Computed values

| Crystal | Symmetry | System | Theory | Remark | Result | measured |
|---|---|---|---|---|---|---|
| WSeTe | - | ultrathin sheet, 2L, parallel, top-layer Se over bottom-layer W | DFT-LDA | doubtful | conduction band minimum below the vacuum level 3.42 eV | - |
| Sb3AlAs2P2 | Pmm2 | 1 + 1 superlattice | MACE-MPA-0 (machine-learned potential) | - | Debye temperature from elastic constants 181.5 K | - |
| ordered GaTe0.5Se0.5 | - | ultrathin sheet, untwisted bilayer, Te facing a hollow of the other layer | r2SCAN+D3(BJ) | doubtful | conduction band minimum below the vacuum level 4.33 eV | - |
| ThAu | Cmcm | - | DFT (PBEsol) | - | a 3.795 angstrom; lattice constant b 11.70 angstrom; cell length c 4.528 angstrom; crystal density 14.18 g/cm³; mean nearest-neighbour (NN) spacing 2.975 angstrom; average distance from Th to its 7 nearest neighbors 3.144 angstrom | - |
| Cu4O2SeS | P2 | 1/1 SL | DFT (PBEsol) | - | density of states within about 0.4 eV of the Fermi energy 0.417 states/eV per atom | - |
| TiVCN | P4/mmm | - | DFT (PBE) | doubtful: it includes the strain energy of another functional's geometry | ΔE_f -0.95 eV atom⁻¹ | - |
| VSSe | - | ultrathin sheet, 2L, parallel, top-layer Se over bottom-layer S | DFT-LDA | - | density of states within about 0.2 eV of the Fermi energy 0.846 states/eV per atom; highest spin moment of any atom 0.016 μ_B | - |
| half-Heusler TiNiSi | - | - | DFT (PBEsol) | - | hole effective mass m_h* harmonically averaged over directions 1.154 m_0 | - |
| ZrTiSiGe | Pm | - | PET-OMAD-S (machine-learned potential) | - | ΔE_f -0.86 eV atom⁻¹ | - |
| GaAlN2 | P3m1 | - | DFT (PBEsol) | - | calculated energy band gap 2.84 eV | - |
| InGaSSe | - | ultrathin sheet, bilayer, one layer rotated by 180°, S directly above Ga | vdW-DF2 | - | calculated direct band gap 1.278 eV | - |
| La4Sb2F4BrCl | Pmm2 | 2 + 2 superlattice | DFT (PBE) | - | ΔE_f -2.64 eV atom⁻¹ | - |
| PtS2 (platinum disulphide) | - | ultrathin sheet, bilayer, 0° twist, S atop S | PBE+D3(BJ) | - | IP 6.01 eV | - |
| HfSSe | P3m1 | - | GW (G0W0 from PBE) | - | calculated energy band gap 1.29 eV | - |
| ZrSnSe2S2 | Cmm2 | 4/4 SL | DFT (PBEsol) | - | crystal density 4.857 g/cm³; mean nearest-neighbour (NN) spacing 2.552 angstrom; a 8.710 angstrom; lattice constant b 8.835 angstrom; cell length c 15.35 angstrom; average distance from S to its 3 nearest neighbors 2.560 angstrom | - |
| HfSe2 (hafnium(IV) selenide) | - | ultrathin sheet, bilayer, 0° twist, Se atop Se | PBE+D3(BJ) | - | conduction band minimum below the vacuum level 5.05 eV | - |
| TiSe2 | - | sheet, two layers, parallel, Se over Ti | r2SCAN meta-GGA | - | density of states within about 0.2 eV of the Fermi energy 0.240 states/eV per atom | - |
| 2H-CuScO2 | P63/mmc | - | DFT (PBEsol) | - | mean atomic volume 12.6 Å³ per atom | volume = 12.74 Å³/atom (290 K, diffraction) |
| InGaSeTe | - | ultrathin sheet, 2L, parallel, top-layer Se over bottom-layer Te | PBE+D3(BJ) | - | calculated energy band gap 1.20 eV | - |
| Rb2Li2SeS | Pmm2 | 3/3 SL | DFT (PBEsol) | - | m_e* 0.28 m_0 | - |
| InGaAsBi | Pmm2 | - | DFT (PBEsol) | - | crystal density 6.533 g/cm³; mean nearest-neighbour (NN) spacing 2.614 angstrom; a 4.339 angstrom; lattice constant b 4.391 angstrom; cell length c 6.251 angstrom; average distance from Ga to its 4 nearest neighbors 2.626 angstrom | - |
| GeNbCSn | P3m1 | - | r2SCAN+rVV10 | doubtful: it includes the strain energy of another functional's geometry | ΔE_f 0.63 eV atom⁻¹ | - |
| Cd2MgZnAs2I2 | Pm | 1/1 SL | DFT (PBEsol) | - | crystal density 4.760 g/cm³; mean nearest-neighbour (NN) spacing 2.569 angstrom; a 7.719 angstrom; lattice constant b 4.440 angstrom; cell length c 7.740 angstrom; conventional-cell β 109.2 deg | - |
| AlAg | Pmma | 1/1 SL | DFT (PBEsol) | - | mean atomic volume 16.2 Å³ per atom | AlAg (R-3m): volume = 17.18 Å³/atom (diffraction) |
| WVSeSTe2 | P3m1 | 2/2 SL | DFT-LDA | - | magnetization M 0.11 μB per atom | - |
| PbSb2Te4 | - | ultrathin sheet, 2L, θ = 0°, Te aligned over a deeper Te atom | HSEsol | - | conduction band minimum below the vacuum level 4.46 eV | - |
| cubic caesium lead bromide | Pm-3m | - | DFT (PBEsol) | - | calculated energy band gap 1.45 eV | - |
| Au2CuIn | Pmmm | - | MACE-MPA-0 (machine-learned potential) | - | Debye temperature from elastic constants 145.8 K | - |
| fct PtFe | - | - | LDA (VWN) | - | magnetization M 1.61 μB per atom | net moment = 1.7 μB/atom |
| Al3PSb2 | Imm2 | - | PBE+D3(BJ) | - | m_e* 0.37 m_0 | - |
| 2H-copper(I) gallium oxide | - | - | DFT (PBEsol) | - | crystal density 6.284 g/cm³; mean nearest-neighbour (NN) spacing 1.881 angstrom; a 2.971 angstrom; cell length c 11.42 angstrom; average distance from Ga to its 6 nearest neighbors 1.992 angstrom | CuGaO2 (R-3m): density = 6.034 g/cm³ (X-ray) |
| GaS (gallium monosulfide) | - | ultrathin sheet, bilayer, one layer rotated by 180°, S directly above Ga | PBE+D3(BJ) | - | IP 6.00 eV | - |